* Cd<sub>2</sub>HgZnTe<sub>4</sub> (space group No. 160): HSE06 (remark: doubtful: it includes the strain energy of another functional's geometry) enthalpy of formation -0.50 eV per atom
* ordered Hf<sub>0.5</sub>Ti<sub>0.5</sub>Zn (space group No. 225): PBEsol cell volume per atom 16.1 Å³/atom
* ZrPt<sub>2</sub>Ag (space group No. 139): LAK enthalpy of formation -0.76 eV per atom
* HgPb<sub>2</sub>ICl<sub>3</sub> (space group No. 8): r2SCAN average electron effective mass 0.34 m₀
* BaWSe<sub>4</sub> (space group No. 141), (001) in-plane biaxial strain of +1%: r2SCAN static dielectric constant 9.9
* ZrTiSi (space group No. 139): PET-OMat-S (machine-learned potential) incompressibility 125 GPa
* Ba<sub>2</sub>Pd<sub>3</sub>Ga (space group No. 25), using the Ba<sub>2</sub>Au<sub>3</sub>Ga cell parameters: HSE06 (remark: without LO-TO splitting) top zone-centre optical mode 168 cm^-1
* RbNaZn<sub>2</sub>Sb<sub>2</sub> (space group No. 164): PBEsol (remark: doubtful) static dielectric constant 20.1
* YAlF<sub>6</sub> (space group No. 225): HISS theoretical electronic band gap 10.70 eV
* Sr<sub>2</sub>ZnGa<sub>3</sub> (space group No. 25): r2SCAN cell volume per atom 25.7 Å³/atom
* Al<sub>4</sub>TiGeO<sub>10</sub> (space group No. 38): r²SCAN+D3(BJ)-ATM hole effective mass (harmonic mean over directions) 1.308 m₀
* high-temperature tetragonal NbPO<sub>5</sub>, +1.6% (100) biaxial strain, out-of-plane dimension fixed: DD-RSH-CAM theoretical electronic band gap 6.77 eV
* Li<sub>2</sub>O (space group No. 136), (110) in-plane biaxial strain of -3.6%: r²SCAN+D3(BJ)-ATM wavenumber of the lowest-lying optical phonon at the Brillouin zone centre (negative if imaginary) 99.11 cm^-1, direction-averaged optical dielectric constant 2.813, long-wavelength index of refraction (isotropic average) 1.677 [observed: unstrained Li2O (Fm-3m): electronic permittivity 2.68 (infrared reflectivity); unstrained Li2O (antifluorite (C1), Fm-3m): refractive index 1.644 (at 589 nm)]
* stannite CZGeS: PBEsol wavenumber of the lowest-lying optical phonon at the Brillouin zone centre (negative if imaginary) 80.13 cm^-1
* Fe2RuAl3 (space group P4/mmm): r2SCAN (remark: doubtful: it relaxed to a cell whose proportions differ from the given one's by over 8%) DOS near E<sub>F</sub> (about ±0.2 eV) 0.645 states/eV per atom, spin polarisation near the Fermi level -55.90 %, elastic stiffness constant C<sub>11</sub> 174.3 GPa, elastic stiffness constant C<sub>12</sub> 162.3 GPa, elastic stiffness constant C<sub>13</sub> 91.94 GPa, elastic stiffness constant C<sub>33</sub> 333.7 GPa
* Li3TaO4 (space group C2/m), +1% biaxial strain in the (001) plane: r2SCAN (remark: without LO-TO splitting) top zone-centre optical mode 761 cm^-1
* ordered ScAl<sub>0.5</sub>In<sub>0.5</sub> (space group No. 225): LDA cell volume per atom 19.6 Å³/atom
* BiTeF (space group No. 156): PBEsol+D3(BJ) (remark: doubtful: it relaxed to a cell whose proportions differ from the given one's by over 8%) hole effective mass (harmonic mean over directions) 0.322 m₀, shear modulus (VRH average) 22.33 GPa, polycrystalline Young's modulus (Hill) 58.85 GPa, elastic stiffness constant C<sub>11</sub> 120.0 GPa, elastic stiffness constant C<sub>12</sub> 58.27 GPa
* SrRu<sub>2</sub>Si<sub>2</sub> (space group No. 139): HSE06 incompressibility 78 GPa
* triclinic ordered CsGeTe0.5Se0.5S2 (space group P1, triclinic): r²SCAN+D3(BJ)-ATM direction-averaged optical dielectric constant 4.071, long-wavelength index of refraction (isotropic average) 2.018
* Mg<sub>2</sub>LaHgP<sub>3</sub> (space group No. 194): PBEsol enthalpy of formation -0.74 eV per atom
* rocksalt MgSe (space group No. 225), uniaxial strain ∥ [001]: +3.6%: LDA cell volume per atom 20.0 Å³/atom
* Ca<sub>2</sub>AgIn (space group No. 123): PBEsol incompressibility 40 GPa
* ScHAt<sub>2</sub> (space group No. 194): r²SCAN+D3(BJ) cell volume per atom 25.6 Å³/atom
* Ga3AsSb2 (space group P3m1): r2SCAN (remark: without LO-TO splitting) top zone-centre optical mode 251 cm^-1
* Si4GeSn3 (space group Cmm2), +4.5% biaxial strain in the (001) plane: LDA DOS near E<sub>F</sub> (about ±0.2 eV) 0.044 states/eV per atom, strain-induced change in total energy 34.10 meV/atom, average in-plane normal stress (+ tensile, − compressive) 4.652 GPa
* Pb<sub>3</sub>CdSe<sub>4</sub> (space group No. 12), -2.25% (010) biaxial strain, out-of-plane dimension fixed: r2SCAN average distance from each atom to its closest neighbor 2.889 Å, d<sub>min</sub>(Pb–first shell) 2.950 Å, distance from Pb to its farthest first-shell neighbor 3.105 Å
* MgCd<sub>4</sub>S<sub>2</sub>Se<sub>3</sub> (space group No. 44): AM05 theoretical E<sub>g</sub> (direct) 1.000 eV
* ordered ZrS<sub>0.25</sub>Te<sub>1.75</sub> (space group No. 156): rVV10 cell volume per atom 30.5 Å³/atom
* RuCuAl<sub>6</sub> (space group No. 225): LDA wavenumber of the lowest-lying optical phonon at the Brillouin zone centre (negative if imaginary) 102.3 cm^-1
* Ba<sub>2</sub>PbV<sub>6</sub>O<sub>18</sub> (space group No. 21): HSE06 cell volume per atom 15.5 Å³/atom
* InAu<sub>2</sub>Bi (space group No. 6), under 4 GPa: r2SCAN wavenumber of the lowest-lying optical phonon at the Brillouin zone centre (negative if imaginary) 25.63 cm^-1